First-principles data

r²SCAN+rVV10 run on FeO(OH) (R3m) finished: energy of formation = -1.42 eV per atom [measured: FeO(OH) (goethite, Pnma): formation enthalpy -558.98 kJ/mol (298 K)]
r²SCAN+rVV10 run on cubic nitrogen tetroxide (Im3̄) finished: energy of formation = -0.23 eV per atom
HSEsol run on Co1 Fe1 Se2 (P4̄m2) finished: energy of formation = -0.60 eV per atom
r²SCAN run on zinc monoantimonide (Pnnm) finished: energy of formation = -0.07 eV per atom [measured: ZnSb (Pbca): formation enthalpy -3.5 kcal/mol (298 K)]
vdW-DF3-opt2 run on tin ditelluride (P3̄m1) finished: energy of formation = -0.13 eV per atom
r²SCAN run on silicon sesquioxide (P6₃22) finished: energy of formation = -2.58 eV per atom
r²SCAN+U run on Cu8ZnCoTa6O24 (P1) finished: energy of formation = -2.06 eV per atom
r²SCAN run on Nb3 O1 (R3̄c) finished: energy of formation = -0.97 eV per atom
r²SCAN run on Pd3 S1 (R32) finished: energy of formation = -0.08 eV per atom
r²SCAN run on Be2 O5 Te1 (C2/c) finished: energy of formation = -1.86 eV per atom
LDA run on Os3 Sc2 W1 (P6₃/mmc) finished: energy of formation = -0.34 eV per atom
r²SCAN run on C49 titanium disilicide (Cmcm) finished: energy of formation = -0.55 eV per atom [measured: TiSi2 (Fddd): formation enthalpy -170 kJ/mol (give or take 0.029, by high-temperature calorimetry)]
r²SCAN run on B4 Gd2 Mn1 Re1 (P2₁/m) finished: energy of formation = -0.47 eV per atom
r²SCAN+U run on Ag2 Ni1 O3 (C2/m) finished: energy of formation = -0.54 eV per atom
r²SCAN+rVV10 run on CsRb2InAs2 (Ibam) finished: energy of formation = -0.58 eV per atom
r²SCAN run on Hf2ON2 (P-3c1) finished: energy of formation = -2.38 eV per atom
LDA run on La1 O1 Te1 (P4/nmm) finished: energy of formation = -2.52 eV per atom
r²SCAN+U run on Mg4 Mn1 O5 (R3̄m) finished: energy of formation = -2.82 eV per atom
r²SCAN run on F3 Ga1 Mg1 (R3m) finished: energy of formation = -2.90 eV per atom
r²SCAN+rVV10 run on ordered Hg₀.₁₂₅Cd₀.₈₇₅Te (F4̄3m) finished: energy of formation = -0.47 eV per atom
r²SCAN run on Mo1 N1 O1 (P2₁/m) finished: energy of formation = -0.96 eV per atom
r²SCAN+rVV10 run on Bi1 Na1 Se2 (I4₁/amd) finished: energy of formation = -0.82 eV per atom
r²SCAN run on In1 O3 Ta1 (R3̄) finished: energy of formation = -2.43 eV per atom
r²SCAN+U run on Ba2NiWO6 (Fm-3m) finished: energy of formation = -2.62 eV per atom